Simulation summary

[MS-PBEl] NaAuC2 [P4/mmm]: cell volume per atom = 19.2 A^3/atom
[hybrid DFT (HSE06)] Cs1 Li1 Mg1 S2 [I-4m2, No. 119]: cell volume per atom = 25.0 A^3/atom
[DFT-PBEsol] Er1 Ni6 Si4 Y1 [P6/mmm, No. 191] (remark: not the ground state): cell volume per atom = 13.5 A^3/atom
[DFT-PBEsol] PdPt2Ni5 [Cmmm]: cell volume per atom = 12.2 A^3/atom
[optB88-vdW] Ag1 Ca2 Cu1 La2 Pd2 [Cm, No. 8]: cell volume per atom = 24.9 A^3/atom
[EAM (force field)] Mo3 Ta1 [Fm-3m, No. 225]: cell volume per atom = 16.1 A^3/atom
[DFT (r2SCAN)] Ag2 Hg1 Se4 Si1 [I-42m, No. 121]: cell volume per atom = 25.9 A^3/atom
[SevenNet-0 (machine-learned potential)] Ir1 O1 Ti3 [Cmcm, No. 63] (remark: doubtful: it relaxed to a cell whose proportions differ from the given one's by over 8%): cell volume per atom = 13.7 A^3/atom
[hybrid DFT (HSE06)] PbAl2O4 (lead aluminate) [Ama2, No. 40]: cell volume per atom = 14.3 A^3/atom; vs lab value: volume = 14.14 Å³/atom (diffraction)
[rVV10] CuGeO3 (copper germanate) [C2/m, No. 12] (remark: not the ground state): cell volume per atom = 11.9 A^3/atom; vs lab value: CuGeO3 (Pmma): volume = 11.98 Å³/atom (diffraction)
[SevenNet-0 (machine-learned potential)] Fe2 Mn1 Pd1 Ti4 [P4/mmm, No. 123]: cell volume per atom = 13.7 A^3/atom
[DFT (r2SCAN)] Ge1 Mg2 N4 Sn1 [I-4, No. 82]: cell volume per atom = 12.8 A^3/atom
[rigid-ion Morse (force field)] MgNd2TiO6 [P21/c]: cell volume per atom = 12.3 A^3/atom
[EAM (force field)] Co3 Cu1 Ni1 [Cm, No. 8]: cell volume per atom = 11.2 A^3/atom
[DFT (r2SCAN)] Ba6 Hf3 O14 Zr1 [Amm2, No. 38]: cell volume per atom = 15.8 A^3/atom
[MACE-MPA-0+D3(BJ) (machine-learned potential)] Cd1 S1 Te3 Zn3 [Cm, No. 8]: cell volume per atom = 27.7 A^3/atom
[DFT (r2SCAN)] Pd5Zn2Si [Pbam]: cell volume per atom = 14.1 A^3/atom
[MACE-MPA-0+D3(BJ) (machine-learned potential)] Hf1 S3 Se1 Zr1 [C2/m, No. 12]: cell volume per atom = 22.3 A^3/atom
[r2SCAN+D3(BJ)] Mo1 Se6 Sn1 W1 [Cm, No. 8]: cell volume per atom = 22.5 A^3/atom
[DFT (r2SCAN)] Al1 Ga5 Mn2 [C222, No. 21]: cell volume per atom = 15.2 A^3/atom
[DFT (r2SCAN)] Ti5NbZn6 [Immm] (remark: doubtful): cell volume per atom = 15.4 A^3/atom
[MACE-MPA-0 (machine-learned potential)] Cr1 Ir4 Ti8 V3 [Pm-3m, No. 221]: cell volume per atom = 14.5 A^3/atom
[hybrid DFT (HSE06)] Au1 Cs1 H3 [I4/mmm, No. 139]: cell volume per atom = 19.5 A^3/atom
[DFT-PBEsol] YbNbO4 [I41/amd]: cell volume per atom = 13.8 A^3/atom